Computed values

When CoMoW2 [Fm-3m] (uniaxial strain ε = +1.6% along [111]) is calculated with PBEsol, the volume per atom is 14.4 Å3/atom.
When MgIn [Pm-3m] is calculated with r2SCAN, the volume per atom is 22.7 Å3/atom. Experimentally, MgIn (P4/mmm) has a volume of 23.03 Å³/atom (diffraction).
When In2AlP3 [P3m1] is calculated with PBE+D3, the volume per atom is 24.4 Å3/atom.
When Co3TaLi4O8 [R-3m] (uniaxial strain ε = -4.5% along [0001]) is calculated with CHGNet 0.3.0+D3(BJ) (machine-learned potential), the volume per atom is 8.9 Å3/atom.
We ran optB86b-vdW on ordered In0.125Al0.875 [P4/mmm] and found that its volume per atom is 17.7 Å3/atom.
We ran PET-MAD-S 1.6 (machine-learned potential) on IrMgAs2 [R3m] (under 4.5 GPa pressure) and found that its volume per atom is 22.1 Å3/atom.
When Al5CuMoW [P4/mmm] (biaxially strained by +0.8% in the (001) plane) is calculated with SevenNet-0 (machine-learned potential), the volume per atom is 14.9 Å3/atom.
When NiCoSi4 [R-3m] is calculated with PBEsol, the volume per atom is 12.6 Å3/atom.
We ran SevenNet-l3i5 (machine-learned potential) on SnPbSTe [Pmm2] (biaxially strained by +1% in the (001) plane) and found that its volume per atom is 32.1 Å3/atom.
When ordered W0.75Mo0.25O3 [I4mm] (biaxially strained by -2.4% in the (001) plane) is calculated with PBEsol, the volume per atom is 13.6 Å3/atom.
When MoHfN2 [Pmm2] is calculated with SevenNet-0 (machine-learned potential), the volume per atom is 10.9 Å3/atom.
We ran SevenNet-0 (machine-learned potential) on Ni2PdPt3Fe2 [Pmm2] and found that its volume per atom is 13.6 Å3/atom.
When Cr4Os2B [Fd-3m] is calculated with PBE, the volume per atom is 12.2 Å3/atom.
We ran PBE on NiPdCoMn [Pmm2] (biaxially strained by -1% in the (001) plane) and found that its volume per atom is 12.7 Å3/atom.
When ordered Cd0.5Hg0.5Te [P4/mmm] is calculated with PET-OMat-S (machine-learned potential), the volume per atom is 28.9 Å3/atom.
When bismuth antimonide (BiSb) [P4/mmm] (input structure in space group P4/mmm) is calculated with r2SCAN, the volume per atom is 32.1 Å3/atom.